Simulation summary

| crystal | symmetry | case | theory | remark | result | experiment |
|---|---|---|---|---|---|---|
| Mg2MnO3 | Immm | Al substituting for Mn, 1 in 6 | optPBE-vdW | doubtful: it includes the strain energy of another functional's geometry | substitution energy -1.13 eV | - |
| Nb3W3Ga2 | R32 | - | DFT-r2SCAN | - | theoretical E_gap 0.00 eV | - |
| TiTaB3 | Cmcm | neutral B vacancy (site 3 of 3), 50-atom cell | r²SCAN+SOC | - | electronic density of states near the Fermi level (within about 0.4 eV) 0.180 states/eV per atom | - |
| Cd7HgS2Se6 | P3m1 | neutral cadmium-site vacancy (site 2 of 3), 32-atom host supercell | DFT-r2SCAN | doubtful: the moment doesn't fit the electron count, so bands are partly filled on this k-mesh | total spin moment per cell 0.730 μB; largest local spin magnetic moment μ_spin 0.120 μB | - |
| PdAl | P213 | Ga substituting for Al, 1 in 16 | DFT (LDA) | - | electronic density of states near the Fermi level (within about 0.4 eV) 0.275 states/eV per atom | - |
| Ba2Sr2HfSnS8 | Pm | - | MACE-MPA-0+D3(BJ) (machine-learned potential) | - | ΔEf -1.75 eV per atom | - |
| Ti2TaVO8 | Imm2 | - | DFT-PBEsol | - | magnetization M 0.17 Bohr magnetons per atom | - |
| Zn31CdS20Te12 | P3m1 | - | mBEEF | - | theoretical maximum bandgap in the neighbourhood of the Fermi energy 0.814 eV; theoretical ε(lowest unoccupied) − ε(highest occupied) 0.814 eV | - |
| tetragonal silver indium sulfide | - | - | M06-SX | - | volume 24.6 Å³ per atom | volume = 24.16 Å³/atom (diffraction) |
| Ni3Cu2Al | P-3 | neutral nickel-on-aluminum antisite defect, 36-site supercell, all Δμ = 0 relative to the elemental phases | PET-OMat-S (machine-learned potential) | - | defect formation enthalpy ΔHf 1.73 eV | - |
| Zr5AlSb3 | P63/mcm | mercury at the aluminum position, 1/4 substitution | DFT-r2SCAN | - | substitution energy 0.49 eV | - |
| (010) Mg3PtPd surface | Cmcm | film 15.9 angstroms in thickness | PET-MAD-S 1.6 (machine-learned potential) | - | surface energy σ 0.71 J m-2 | - |
| TiI2O7 | Cmc21 | neutral I interstitial, 40-atom cell | DFT-PBEsol | doubtful | total spin moment per cell 0.324 μB; largest local spin magnetic moment μ_spin 0.057 μB | - |
| Nb4Ru | P-1 | neutral H interstitial, 35-atom cell | vdW-DF2 | - | electronic density of states near the Fermi level (within about 0.4 eV) 0.783 states/eV per atom | - |
| La5YSb6 | C2/m | neutral antimony-site vacancy (site 1 of 2), 36-site supercell, all Δμ = 0 relative to the elemental phases | r²SCAN+SOC | doubtful: it includes the strain energy of another functional's geometry | defect formation enthalpy ΔHf 3.52 eV | - |
| SnPtS4 | P-3m1 | selenium at the sulfur position (site 1 of 4), 1/24 substitution | rev-vdW-DF2 | - | substitution energy 0.34 eV | - |
| Sc6SiSe3S2 | C2/m | (010) surface, 16.8 Å film | DFT (LDA) | - | work function Φ 3.27 eV | - |
| In3GaNAs3 | P1 | silicon at the gallium position, 1/4 substitution | HSE12 | - | electronic density of states near the Fermi level (within about 0.4 eV) 0.074 states/eV per atom | - |
| MgSc6HfO12 | C2 | - | DD-RSH-CAM | - | theoretical maximum bandgap in the neighbourhood of the Fermi energy 6.905 eV; theoretical ε(lowest unoccupied) − ε(highest occupied) 6.905 eV | - |
| GeBiTe3 | P-31m | two-dimensional (2D) nanosheet, 1-layer slab | r²SCAN+D3(BJ) | - | valence band maximum below the vacuum level 5.45 eV | - |
| YGaI4 | C2/m | two-dimensional (2D) nanosheet, layer count 3 | DFT (LDA) | doubtful: the result may have an error that comes from the set-up or the analysis | CBM effective mass 0.54 m_0 | - |
| open-framework Si (Si24) | Cmcm | Mg substituting for Si (site 3 of 3), 1 in 60 | optB86b-vdW | doubtful: the moment doesn't fit the electron count, so bands are partly filled on this k-mesh | total spin moment per cell 0.524 μB; largest local spin magnetic moment μ_spin 0.053 μB | - |
| ZrTi3CrC5 | R3m | - | HSEsol | - | electronic density of states near the Fermi level (within about 0.4 eV) 0.168 states/eV per atom | - |
| (010) RbCl2F surface | Cm | film 9.2 angstroms in thickness | DFT-HSE06 | - | theoretical minimum direct energy gap 4.375 eV | - |